Calculated properties

- CdPbF6 (R-3): DFT (LDA) calculated Eg (direct) 2.319 eV
- BeZn3Se4 (I-42m): DFT-PBEsol calculated Eg (direct) 1.837 eV
- chalcostibite copper antimony disulphide: DSH calculated Eg (direct) 1.683 eV [observed: smallest direct gap 1.6 eV (300 K, optical absorption)]
- MgBi2HfO6 (R3): DFT-HSE06 calculated Eg (direct) 4.476 eV
- α-quartz silicon dioxide (P3_221), P = 3 GPa: DFT-HSE06 calculated Eg (direct) 8.205 eV [observed: SiO2 (P42/mnm) at ambient pressure: optical gap 8.75 eV (single crystal, 290 K, optical absorption threshold)]
- B2S3 (diboron trisulfide) (Cmc2_1), -0.5% uniaxial deformation along [100]: HSE12s calculated Eg (direct) 3.128 eV
- K2AgYI6 (R3): MVS calculated Eg (direct) 3.682 eV
- rhombohedral Ba2BiSbO6: DFT-HSE06 calculated Eg (direct) 4.026 eV
- LaCl2Br (R-3m): HSE06+D3 calculated Eg (direct) 4.617 eV
- Mg2Hg4Se5Te (P3m1): HISS calculated Eg (direct) 0.386 eV, orientationally averaged effective hole mass (harmonic average) 0.226 m₀
- HfSnGe2O8 (Pmmm): DFT-HSE06 calculated Eg (direct) 3.207 eV
- CuSiAsS (R3m): B3PW91 calculated Eg (direct) 1.626 eV
- TlZnInI2Br4 (C2): DFT-HSE06 calculated Eg (direct) 3.184 eV, orientationally averaged effective hole mass (harmonic average) 0.752 m₀
- Tl3VSe4 (I-43m), under biaxial strain of +4.5% in the (111) plane, other dimensions fixed: TASK calculated Eg (direct) 2.056 eV
- HfPtSe3Te (P3m1): HSEsol calculated Eg (direct) 1.230 eV
- ClF (P21/c), at 3 GPa: r2SCAN+D4 calculated Eg (direct) 2.565 eV
- SrC2 (strontium dicarbide) (P4_2/mnm): DFT-HSE06 calculated Eg (direct) 3.650 eV
- chalcopyrite copper indium disulfide (I-42d), under biaxial strain of -3% in the (100) plane, other dimensions fixed: r2SCAN+D4 calculated Eg (direct) 0.553 eV [observed: unstrained CuInS2 (I-42d): band gap 1.5 eV (optical absorption and thermoreflectance)]
- Hf2TiS6 (P-3m1): HSE06+D3(BJ) calculated Eg (direct) 1.121 eV
- PtS (platinum monosulfide) (P4_2/mmc), -1.6% (110) biaxial strain: DFT-r2SCAN calculated Eg (direct) 0.892 eV [observed: unstrained PtS (P42/mmc): optical gap 0.8 eV (300 K, direct)]
- orthorhombic zinc silicon nitride, under biaxial strain of +1% in the (001) plane, other dimensions fixed: DFT-PBEsol calculated Eg (direct) 3.501 eV
- AlAsO4 (aluminium arsenate) (Cmmm): DFT-HSE06 calculated Eg (direct) 3.577 eV
- Hg3Zn2Te5 (I-4m2), [001] axis strained by +2.4%, remaining dimensions unchanged: B3PW91 calculated Eg (direct) 0.783 eV
- Cs2KRbAu2P2 (Pm), P = 8 GPa: evGW@r2SCAN calculated Eg (direct) 1.375 eV